Calculated properties

Crystal	Space group	Method	Result	experiment
intermetallic BaAgAuZn2	Imm2	DFT (r2SCAN)	D(EF) 0.45 per eV per atom	-
intermetallic Mg4CuZn	I422	DFT (r2SCAN)	dNN(Cu–Zn) 2.58 Å; dNN(Mg–Cu) 2.77 Å	-
copper magnesium indium sulfide Cu2MgIn2S5	Cm	r2SCAN + spin-orbit coupling	hole-band spin splitting 0.00 meV; linear-in-k valence-band spin-splitting parameter 0.09 eV Å; energy separation of the spin-split conduction bands 0.00 meV; spin-splitting strength α in the conduction band 0.06 eV Å	-
intermetallic ScZrNi2Al4	Amm2	DFT (r2SCAN)	optical absorption per unit volume of a small spherical particle in water between 400 and 700 nm 16 μm²/μm³; optical absorption per unit volume of a small spherical particle in water between 700 and 1350 nm 4.1 μm²/μm³	-
Tl3Al2(PO4)3	Pnma	DFT (r2SCAN)	Vzz at the Al nucleus -0.141 ×10²¹ V/m²; quadrupole asymmetry parameter for aluminum 0.45; magnitude of CQ(Al) 0.502 MHz; highest pure quadrupole resonance frequency of aluminum 0.145 MHz	-
potassium sodium yttrium fluoride KNaYF5	C2/c	r2SCAN + spin-orbit coupling	hole-band spin splitting 0.00 meV; linear-in-k valence-band spin-splitting parameter 0.00 eV Å; energy separation of the spin-split conduction bands 0.00 meV; spin-splitting strength α in the conduction band 0.00 eV Å	-
C5H3Ag2N3O5	P21/c	r2SCAN+rVV10	N 2p PDOS per atom integrated over occupied states 2.8; centre of gravity of the occupied N 2p states with respect to the top of the valence band -5.96 eV; H 1s PDOS per atom integrated over occupied states 0.6; centre of gravity of the occupied H 1s states with respect to the top of the valence band -6.67 eV	-
ZrNbTe3	C2/m	r2SCAN+rVV10	stiffness coefficient c46 2.3 GPa	-
Cs2(HF)(HF2)Cl	Fmm2	hybrid DFT (HSE06)	calculated smallest direct band-gap energy Eg,dir 7.07 eV; calculated band gap with SOC 7.06 eV	-
strontium nickel palladium oxide SrNi3Pd4O12	Im-3	r2SCAN+U	color coordinate L* 67; a* value 5; b* coordinate in CIELAB colour space -5; C* value in CIELAB color space 7	-
baddeleyite-type TaON	-	DFT (r2SCAN)	stiffness coefficient c11 474 GPa; stiffness coefficient c12 195 GPa; stiffness coefficient c13 162 GPa; stiffness coefficient c22 570 GPa; stiffness coefficient c23 192 GPa; stiffness coefficient c33 504 GPa	-
intermetallic Ca3Ni7Ga2	R-3m	DFT (r2SCAN)	interband part of Im ε(ω) at a photon energy of 0.5 eV 99; interband part of Im ε(ω) at a photon energy of 0.75 eV 62; interband part of Im ε(ω) at a photon energy of 1 eV 48; interband part of Im ε(ω) at a photon energy of 1.25 eV 32; interband part of Im ε(ω) at a photon energy of 1.5 eV 21; interband part of Im ε(ω) at a photon energy of 2 eV 15	-
Heusler Pd2MnAl	-	DFT (r2SCAN)	magnetic moment at the Pd site 0.15 Bohr magnetons; magnetic moment at the Mn site 4.07 Bohr magnetons; magnetic moment at the Al site -0.04 Bohr magnetons	Pd2MnAl (cubic, Pm-3m): ordered moment 4.4 μB (for Mn, 4.2 K)
rhodium iridium oxide RhIrO4	Cmmm	DFT (r2SCAN)	wavelength at the reflectance minimum 530 nm; reflectance at the dip 22 %	-
barium yttrium silver telluride BaYAgTe3	P21/m	r2SCAN+rVV10	atomic volume 33.2 Å3/atom	BaYAgTe3 (Cmcm): volume 31.42 Å³/atom (diffraction)
congolite (Fe3B7O13Cl)	-	r2SCAN+U	average iron spin moment with its induced spin polarisation included 4 Bohr magnetons	-
Sc2InN	Cmcm	DFT (r2SCAN)	N 2p PDOS per atom integrated over occupied states 4.2; band center ε_2p − EF of occupied N states -4.26 eV	-
Ti4VBi2	I4/mcm	DFT (r2SCAN)	interband part of Im ε(ω) at a photon energy of 0.5 eV 25; interband part of Im ε(ω) at a photon energy of 0.75 eV 24; interband part of Im ε(ω) at a photon energy of 1 eV 27; interband part of Im ε(ω) at a photon energy of 1.25 eV 32; interband part of Im ε(ω) at a photon energy of 1.5 eV 31; interband part of Im ε(ω) at a photon energy of 2 eV 26	-
C6H13ClN2	Cmc21	r2SCAN+rVV10	Bader partial charge averaged over C sites 0.29 e; Bader partial charge averaged over H sites 0.09 e; Bader partial charge averaged over N sites -1.06 e; Bader partial charge averaged over Cl sites -0.77 e	-
iron rhodium zinc silicide FeRh4Zn2Si	P4/mmm	DFT (r2SCAN)	maximum ρλ over the transport axes 26.5 ×10⁻¹⁶ Ω m²; transport spin polarization Pt 38 %	-
gadolinium holmium silver oxide GdHoAg2O4	P-3m1	r2SCAN shifted to the HSE06 gap	long-wavelength refractive index 2.09; ε∞ 4.39; optical constant n at 589 nm 2.17; long-wavelength birefringence 0.072; birefringence Δn at 589 nm 0.094; Abbe coefficient 20	-
intermetallic Gd3Ag2Al7	R-3m	DFT (r2SCAN)	Vzz at the Ag nucleus -2.94 ×10²¹ V/m²; quadrupole asymmetry parameter for silver 0.00	-
C9H9F3N2O3S	P21	r2SCAN+rVV10	electron band mass 44.00 m0	-
intermetallic Sc6ZnIn	P4/mmm	DFT (r2SCAN)	calculated electronic band gap 0.00 eV	-